Benchmark for chalcopyrite ZnSnSb2

Debye temperature. Calculations give 214.9 K with PBEsol, 217.4 K with PET-MAD-S 1.6 (machine-learned potential), 207.1 K with GAM, 230 K with r2SCAN+rVV10, 179.4 K with MACE-MPA-0 (machine-learned potential), 211.5 K with PBE, 227.6 K with LDA, 211.9 K with WC and 199.8 K with PET-OMAD-S (machine-learned potential). In the lab it is 243 K (polycrystal, from elastic constants, from pulse-echo speeds of sound extrapolated to zero porosity).